O4 Ta1 V1 in Pmn2_1, in the TaNbO4 lattice
functional: r²SCAN
D(E) averaged from about 0.4 eV below to about 0.4 eV above E_F: 0.274 states/eV per atom
DOS spin polarization near E_F: 74.57 %
largest local spin magnetic moment μ_spin: 1.929 Bohr magnetons

H6InGaN2F6 in Cm
functional: r²SCAN
smallest first-neighbour distance of hydrogen: 1.021 Å
longest H–neighbour distance in the first coordination sphere: 1.027 Å

BiF3 (bismuth trifluoride) in Cmcm
functional: r2SCAN+D3(BJ)
onset energy of strong light absorption (abs. coeff. 10/μm): 5.895 eV
R at 589 nm: 9.491 %
refractive index at a wavelength of 589 nm: 1.891
k at 589 nm: 0.000
refractive index at a wavelength of 193 nm: 3.102
k at 193 nm: 0.923
expt.: BiF3 (phase not stated): refractive index 1.74 (at 589 nm)

Cu2 Pb1 S4 Zn1 in Ama2
functional: PBEsol
D(E) averaged from about 0.4 eV below to about 0.4 eV above E_F: 0.379 states/eV per atom

MnMoP2 in P63/mmc
functional: PBEsol+SOC
D(E) averaged from about 0.2 eV below to about 0.2 eV above E_F: 0.493 states/eV per atom
largest local spin magnetic moment μ_spin: 1.526 Bohr magnetons
maximum absolute site-resolved orbital moment m_orb: 0.004 Bohr magnetons

Hf1 Se1 Ta1 Te3 in Pm
functional: r2SCAN+rVV10
heat of formation: -0.79 eV/atom

C7H8O2Te in P-1, -1.5% uniaxial strain along [010]
functional: r2SCAN+D3(BJ)
atomic volume: 10.5 Å³/atom

Cd1 Cu1 S2 Tl1 in P2/c
functional: PBEsol
remark: without LO-TO splitting
top zone-centre optical mode: 408 cm^-1

Ge1 Hf2 Si1 V2 in I4mm
functional: SCAN
calculated band gap: 0.00 eV

Mn2Co2Pd2GaAl in P-4m2
functional: PET-OMat-S (machine-learned potential)
Hill shear modulus: 60.25 GPa
polycrystalline Young's modulus (Hill): 159.6 GPa
single-crystal elastic constant C11: 261.5 GPa
single-crystal elastic constant C12: 58.73 GPa
single-crystal elastic constant C13: 133.2 GPa
single-crystal elastic constant C33: 188.2 GPa

Pb1 Se6 Sr5 in P-31m
functional: GAM
single-crystal elastic constant C13: 17.81 GPa
single-crystal elastic constant C33: 85.13 GPa
single-crystal elastic constant C44: 21.89 GPa
Hill-averaged Poisson ratio: 0.246
longitudinal sound velocity v_l (polycrystalline): 3.781 km s⁻¹
v_t (polycrystal): 2.195 km s⁻¹

C7H9N in Fdd2
functional: r2SCAN+D3(BJ)
atomic volume: 9.0 Å³/atom
expt.: volume 9.48 Å³/atom (120 K, diffraction)

In3Al2P5 in P4/mmm
functional: r²SCAN
crystal density: 4.475 g/cm^3
mean nearest-neighbor separation: 2.492 Å
a: 3.522 Å
c lattice constant: 16.55 Å
mean bond length between the Al site and its 5 nearest neighbours: 2.584 Å

PdCoO2 delafossite, [1-100]–[0001] shear strain: +4.5%
functional: PBEsol+DMFT
calculated band gap: 0.00 eV
expt.: unstrained PdCoO2 (R-3m): band gap 0 eV (a metal, no gap)

Co3 Si1 in P6_3/mmc
functional: PET-OMat-S (machine-learned potential)
heat of formation: -0.27 eV/atom

Cd3 Hg2 S4 Se1 in I-4m2, in the Hg2Mg3S4Se lattice
functional: HSE06
calculated band gap: 1.38 eV